Simulation summary

Fr3CuAg2P2 in C2/m | DSH | calculated band-gap energy: 2.28 eV
C4H5NO4Se in P-1 | MACE-MPA-0+D3(BJ) (machine-learned potential) | atomic volume: 11.3 Å³/atom
LiAlC4N4 in P-43m | PET-OMAD-S+D3(BJ) (machine-learned potential) | isotropic aggregate VP: 5.526 km/s | transverse wave speed cT in a polycrystalline solid: 1.225 km/s | θD^el: 152.4 K
wurtzite indium(III) phosphide, -2.4% biaxial strain in the (10-10) plane, other dimensions held | RS-DDH | calculated band-gap energy: 1.52 eV [experiment: InP (P63mc): band gap 1.42 eV (nanostructure, 300 K, photoluminescence)]
In3GaTeSe2S in Cm, Cm order with 0% unlike pairs | HSE06+D3 | atomic volume: 30.0 Å³/atom
ZrMoWO8 in Cm | MGGAC | calculated band-gap energy: 3.43 eV
Fe6SiGe in P4/mmm, spins alternating (100) planes | r²SCAN | mean density of states in a window of roughly ±0.2 eV centred on EF: 0.831 states/eV per atom | spin polarization around the Fermi energy: 9.33 % | maximum site-projected spin moment: 2.707 μ_B
In2AlNSb2 in F222 | GGA-PBEsol | ΔHf: 0.30 eV/atom
V4CrIr5 in P4/mmm | TPSS (remark: doubtful: it includes the strain energy of another functional's geometry) | ΔHf: -0.42 eV/atom
C9H7N3 in P-1 | r²SCAN (remark: doubtful) | hole effective mass (harmonic mean over directions): 4.494 m0
Mg2HfTiN4 in P1 | r2SCAN-L (remark: doubtful: the cells may differ in a second way, such as a distortion that only some of them made, so their differences needn't come from the stated change) | hole effective mass (harmonic mean over directions): 1.640 m0
C5H12N2S in P21/c, at 2 GPa | r2SCAN+D3(BJ) | wavenumber of the lowest-lying optical phonon at the Brillouin zone centre (negative if imaginary): 50.21 cm⁻¹